Calculated properties

PBE run on RuNi intermetallic (P3m1, No. 156) finished: lattice constant a = 2.659 Å, lattice constant c = 12.29 Å, density = 10.58 g/cm³, mean distance to the nearest neighbour = 2.541 Å
r2SCAN+D3(BJ) run on orthorhombic silicon(IV) selenide (Ibam, No. 72), (100) biaxial strain, ε = -0.5% finished: lattice constant a = 5.962 Å, lattice constant b = 9.623 Å, lattice constant c = 5.810 Å, density = 3.707 g/cm³, mean distance to the nearest neighbour = 2.279 Å, shortest distance from Si to its first shell of neighbours = 2.279 Å; vs lab value: SiSe2 (Ibam): a = 5.76, b = 6.03, c = 9.76 Å (diffraction, on the paper's own axes); unstrained SiSe2 (Ibam): density 3.65 g/cm³